Calculated properties

GGA-PBEsol predicts that CsScMnI6 (space group P312) has a lattice constant a of 7.318 Å, a lattice constant c of 8.739 Å, a density of 4.074 g/cm³, a mean distance to the nearest neighbour of 2.959 Å, a shortest distance from Mn to its first shell of neighbours of 2.851 Å and a longest distance from Mn to its first shell of neighbours of 2.851 Å.
r²SCAN gives W3GaC2 (space group P63/mmc) a lattice constant a of 3.065 Å, a lattice constant c of 18.28 Å, a density of 14.41 g/cm³, a mean distance to the nearest neighbour of 2.232 Å, a shortest distance from Ga to its first shell of neighbours of 2.771 Å and a longest distance from Ga to its first shell of neighbours of 3.065 Å.
HSE gives MgIn2SiN4 (space group I-42m) (+1.6% (001) biaxial strain) a lattice constant a of 4.858 Å, a lattice constant c of 8.810 Å, a density of 5.400 g/cm³, a mean distance to the nearest neighbour of 1.909 Å, a shortest distance from Si to its first shell of neighbours of 1.766 Å and a longest distance from Si to its first shell of neighbours of 1.766 Å.
Experimentally, C4H6N2O4 (P-1) has a = 5.503, b = 7.058, c = 8.272 Å (single crystal, 150 K, single-crystal X-ray diffraction, on the paper's own axes). HSE06+D3 predicts that C4H6N2O4 (space group P-1) (at 1 GPa) has a lattice constant a of 5.402 Å, a lattice constant b of 6.962 Å, a lattice constant c of 8.060 Å, a density of 1.787 g/cm³ and a mean distance to the nearest neighbour of 1.130 Å.
r²SCAN predicts that CaAuBi (space group P63/mmc) has a lattice constant a of 4.788 Å, a lattice constant c of 8.264 Å, a density of 9.029 g/cm³, a mean distance to the nearest neighbour of 2.993 Å, a shortest distance from Ca to its first shell of neighbours of 3.451 Å and a longest distance from Ca to its first shell of neighbours of 3.451 Å.
r²SCAN gives BaAl2HfO6 (space group P21/c) (pressure: 2.5 GPa) a lattice constant a of 5.437 Å, a lattice constant b of 5.173 Å, a lattice constant c of 10.44 Å, a density of 5.865 g/cm³, a mean distance to the nearest neighbour of 1.858 Å and a mean distance from the Hf site to its 6 nearest neighbours of 2.088 Å.
Measurements on LiYbO2 (I41/amd) find a = 4.387, c = 10.067 Å (single crystal, diffraction). r²SCAN predicts that LiYbO2 (space group I41/amd) has a lattice constant a of 4.342 Å, a lattice constant c of 10.00 Å, a density of 7.470 g/cm³ and a mean distance to the nearest neighbour of 2.186 Å.
Experimentally, MoSe2 (hexagonal, P63/mmc) at ambient pressure has a density of 6.9 g/cm³ (298 K). HSE06+D3 predicts that MoSe2 (space group P-6m2) (at 1.5 GPa) has a lattice constant a of 3.244 Å, a lattice constant c of 6.940 Å, a density of 6.664 g/cm³, a mean distance to the nearest neighbour of 2.500 Å, a shortest distance from Se to its first shell of neighbours of 2.500 Å and a longest distance from Se to its first shell of neighbours of 2.500 Å.
r²SCAN gives Y2Ru3Cu (space group R-3m) a lattice constant a of 5.250 Å, a lattice constant c of 13.06 Å, a density of 8.700 g/cm³, a mean distance to the nearest neighbour of 2.778 Å, a shortest distance from Y to its first shell of neighbours of 3.071 Å and a longest distance from Y to its first shell of neighbours of 3.248 Å.
In experiments on Al2TiO5 (Cmcm) at ambient pressure, the density is 3.702 g/cm³. r²SCAN gives Al2TiO5 (space group Pnnm) (at 20 GPa) a lattice constant a of 7.506 Å, a lattice constant b of 7.904 Å, a lattice constant c of 5.661 Å, a density of 3.596 g/cm³, a mean distance to the nearest neighbour of 1.779 Å and a shortest distance from Ti to its first shell of neighbours of 1.753 Å.
GGA-PBEsol predicts that Ir3Co4Ag (space group Cm) has a lattice constant a of 9.788 Å, a lattice constant b of 2.662 Å, a lattice constant c of 8.961 Å, a density of 15.02 g/cm³, a mean distance to the nearest neighbour of 2.483 Å and a β of the conventional cell of 119.4 °.
GGA-PBEsol predicts that CaAg2PbSSe3 (space group P1) (pressure: 1 GPa) has a lattice constant a of 5.867 Å, a lattice constant b of 6.178 Å, a lattice constant c of 6.181 Å, a density of 6.395 g/cm³, a mean distance to the nearest neighbour of 2.574 Å and a shortest distance from Se to its first shell of neighbours of 2.533 Å.
r²SCAN gives Sc4CoRu3C8 (space group I-42m) a lattice constant a of 4.943 Å, a lattice constant c of 14.70 Å, a density of 5.900 g/cm³, a mean distance to the nearest neighbour of 1.772 Å, a shortest distance from Ru to its first shell of neighbours of 2.116 Å and a longest distance from Ru to its first shell of neighbours of 2.209 Å.
r²SCAN gives RaN2 (space group C2/c) (+1.5% biaxial strain in the (010) plane) a lattice constant a of 7.463 Å, a lattice constant b of 4.461 Å, a lattice constant c of 7.651 Å, a density of 6.858 g/cm³, a mean distance to the nearest neighbour of 1.733 Å and a shortest distance from Ra to its first shell of neighbours of 2.741 Å.
GGA-PBEsol gives Co2Pt2Ni3 (space group R-3m) (uniaxial strain ε = -1.2% along [1-100]) a lattice constant a of 2.581 Å, a lattice constant c of 43.36 Å, a density of 13.51 g/cm³, a mean distance to the nearest neighbour of 2.480 Å, a shortest distance from Pt to its first shell of neighbours of 2.581 Å and a longest distance from Pt to its first shell of neighbours of 2.641 Å.
HSE predicts that Pb2SnSTe2 (space group I4/mmm) (pressure: 3 GPa) has a lattice constant a of 4.396 Å, a lattice constant c of 18.46 Å, a density of 7.637 g/cm³, a mean distance to the nearest neighbour of 2.990 Å, a shortest distance from Pb to its first shell of neighbours of 2.877 Å and a longest distance from Pb to its first shell of neighbours of 3.250 Å.
HSE predicts that WInO4 (space group P-3m1) has a lattice constant a of 5.895 Å, a lattice constant c of 7.570 Å, a density of 5.287 g/cm³, a mean distance to the nearest neighbour of 1.903 Å, a shortest distance from W to its first shell of neighbours of 1.736 Å and a longest distance from W to its first shell of neighbours of 1.789 Å.
r²SCAN predicts that ZrPd8 (space group I4/mmm) has a lattice constant a of 8.384 Å, a lattice constant c of 3.962 Å, a density of 11.24 g/cm³, a mean distance to the nearest neighbour of 2.790 Å, a shortest distance from Pd to its first shell of neighbours of 2.787 Å and a longest distance from Pd to its first shell of neighbours of 2.810 Å.
r²SCAN gives TiVO4 (space group I-4m2) a lattice constant a of 3.753 Å, a lattice constant c of 9.448 Å, a density of 4.062 g/cm³, a mean distance to the nearest neighbour of 1.917 Å, a shortest distance from Ti to its first shell of neighbours of 1.923 Å and a longest distance from Ti to its first shell of neighbours of 2.007 Å.
r²SCAN predicts that Zr3ReAl3Si2 (space group P-62m) (uniaxial strain ε = +2% along [0001]) has a lattice constant a of 6.565 Å, a lattice constant c of 4.193 Å, a density of 6.335 g/cm³, a mean distance to the nearest neighbour of 2.655 Å, a shortest distance from Si to its first shell of neighbours of 2.567 Å and a longest distance from Si to its first shell of neighbours of 2.864 Å.
Experimentally, ScAlO3 (Pnma) has a = 5.231, b = 7.2, c = 4.936 Å (293 K, diffraction, on the paper's own axes) and a density of 4.28 g/cm³ (perovskite). r²SCAN predicts that ScAlO3 perovskite (space group Pnma) has a lattice constant a of 5.231 Å, a lattice constant b of 7.206 Å, a lattice constant c of 4.937 Å, a density of 4.280 g/cm³ and a mean distance to the nearest neighbour of 1.926 Å.
r²SCAN predicts that Sn2Cd2Se3Te (space group C2/m) has a lattice constant a of 13.90 Å, a lattice constant b of 4.247 Å, a lattice constant c of 7.275 Å, a density of 6.503 g/cm³, a mean distance to the nearest neighbour of 2.874 Å and a β of the conventional cell of 100.6 °.
r²SCAN predicts that V6CrGe (space group Pm-3) (pressure: 3 GPa) has a lattice constant a of 4.685 Å, a density of 6.948 g/cm³, a mean distance to the nearest neighbour of 2.356 Å, a shortest distance from Cr to its first shell of neighbours of 2.603 Å, a longest distance from Cr to its first shell of neighbours of 2.603 Å and a change in volume of -1.404 %.
GGA-PBEsol gives Cs2FeF6 (space group P-3m1) (nonmagnetic calculation) a lattice constant a of 6.037 Å, a lattice constant c of 4.973 Å, a density of 4.609 g/cm³ and a mean distance to the nearest neighbour of 2.093 Å.
r²SCAN gives PbSn4Te5 (space group R-3m) a lattice constant a of 4.530 Å, a lattice constant c of 55.51 Å, a density of 6.667 g/cm³ and a mean distance to the nearest neighbour of 3.195 Å.
r²SCAN gives MnSn6 (space group Cmcm) (pressure: 4 GPa) a lattice constant a of 8.859 Å, a lattice constant b of 6.600 Å, a lattice constant c of 11.41 Å, a density of 7.637 g/cm³, a mean distance to the nearest neighbour of 2.852 Å and a shortest distance from Mn to its first shell of neighbours of 2.769 Å.
Experimentally, C16H8N2 (P-1) has a = 3.798, b = 8.391, c = 9.099 Å (103 K, X-ray diffraction, on the paper's own axes). HSE06+D3 predicts that C16H8N2 (space group P-1) (pressure: 2 GPa) has a lattice constant a of 3.630 Å, a lattice constant b of 8.063 Å, a lattice constant c of 8.813 Å, a density of 1.568 g/cm³, a mean distance to the nearest neighbour of 1.166 Å and a shortest distance from N to its first shell of neighbours of 1.156 Å.
Experiment gives BiVO4 (pucherite, Pbcn) a density of 6.57 g/cm³. r²SCAN gives BiVO4 (space group Cmcm) a lattice constant a of 5.900 Å, a lattice constant b of 8.782 Å, a lattice constant c of 7.430 Å, a density of 5.589 g/cm³ and a mean distance to the nearest neighbour of 1.814 Å.
r²SCAN gives V2Fe (space group P-3m1) a lattice constant a of 4.076 Å, a lattice constant c of 4.980 Å, a density of 7.311 g/cm³ and a mean distance to the nearest neighbour of 2.469 Å.
HSE predicts that ScInAl2N4 (space group Cmmm) (pressure: 6 GPa) has a lattice constant a of 6.088 Å, a lattice constant b of 8.620 Å, a lattice constant c of 3.067 Å, a density of 5.566 g/cm³ and a mean distance to the nearest neighbour of 2.144 Å.
GGA-PBEsol gives Sr2FeCrSe6 (space group Fm-3m) (pressure: 8 GPa) a lattice constant a of 9.376 Å, a density of 6.100 g/cm³, a mean distance to the nearest neighbour of 2.528 Å, a shortest distance from Cr to its first shell of neighbours of 2.362 Å, a longest distance from Cr to its first shell of neighbours of 2.362 Å and a change in volume of -9.952 %.
r²SCAN+D3(BJ) gives LuSe5 (space group Cmcm) (at 4.5 GPa) a lattice constant a of 3.814 Å, a lattice constant b of 13.83 Å, a lattice constant c of 10.77 Å, a density of 6.660 g/cm³, a mean distance to the nearest neighbour of 2.586 Å and a shortest distance from Se to its first shell of neighbours of 2.421 Å.